Simulation summary

Crystal & Space group & Case & Theory & Cell volume per atom [Å³ per atom] & experiment \\
\hline
BaCaW2O8 & I-4 & at 15 GPa & PET-OMat-S (machine-learned potential) & 13 & - \\
α-GaAsO4 & P3121 & - & SevenNet-0 (machine-learned potential) & 15 & volume = 13.61 Å³/atom (173 K, diffraction) \\
rock-salt gallium monoarsenide & - & - & PBE+D3(BJ) & 19 & GaAs (F-43m): volume = 22.59 Å³/atom (diffraction) \\
ordered Zr0.5Ti0.5O2 & No. 115 & pressure: 4 GPa & PBEsol & 10 & - \\
Ge2Si & No. 225 & - & PBE & 20 & - \\
GeTiO4 & No. 216 & - & SevenNet-l3i5 (machine-learned potential) & 23 & - \\
ordered W0.25Mo0.75S2 & No. 25 & under biaxial strain of +1% in the (010) plane & PBE+D3(BJ) & 18 & - \\
ordered W0.5Mo0.5S2 & No. 187 & - & r2SCAN+D3(BJ)-ATM & 18 & - \\
hafnium molybdenum nitride (HfMoN2) & No. 156 & - & MACE-MPA-0 (machine-learned potential) & 11 & - \\
Ga2NP & No. 156 & - & PBEsol & 15 & - \\
Ga4Te2SeS & No. 156 & - & PBE+D3(BJ) & 26 & - \\
LuNi2Si2 & I4/mmm & - & r²SCAN & 14 & - \\
cristobalite-type boron orthophosphate & No. 82 & -0.5% [110] uniaxial strain & MACE-MPA-0 (machine-learned potential) & 11 & unstrained BPO4 (I-4): volume = 10.38 Å³/atom (diffraction) \\
copper thiogallate & No. 123 & - & r²SCAN & 16 & CuGaS2 (I-42d): volume = 18.72 Å³/atom (diffraction) \\
PdNi2 intermetallic & No. 164 & - & r²SCAN & 12 & - \\
Re3Ir5 intermetallic & No. 25 & - & PBEsol & 14 & - \\
AgCo2Al3 intermetallic & No. 10 & - & r²SCAN & 13 & - \\
Cu3Ti-type Cu3Sn & - & under biaxial strain of +0.75% in the (001) plane & PET-OMAD-S (machine-learned potential) & 14 & unstrained Cu3Sn (Pmmn): volume = 14.05 Å³/atom (diffraction) \\
chromium gallium boride (Cr3GaB4) & No. 47 & - & SevenNet-l3i5 (machine-learned potential) & 9 & - \\
zinc-blende CdTe & F-43m & -0.5% biaxial strain in the (110) plane & PBEsol & 34 & unstrained CdTe (F-43m): volume = 34.01 Å³/atom (diffraction) \\
In8TeS3Se4 & P3m1 & - & r2SCAN+D3(BJ) & 29 & - \\
ordered Sn0.75Si0.25C & No. 215 & under biaxial strain of -0.75% in the (001) plane & PBE & 15 & - \\
TiCu & P4/nmm & -4.5% biaxial strain in the (001) plane & PET-MAD-S 1.6 (machine-learned potential) & 14 & unstrained TiCu (P4/nmm): volume = 14.22 Å³/atom (diffraction) \\
Sc5In2N7 & I4/mmm & at 6 GPa & PET-OMat-S (machine-learned potential) & 12 & - \\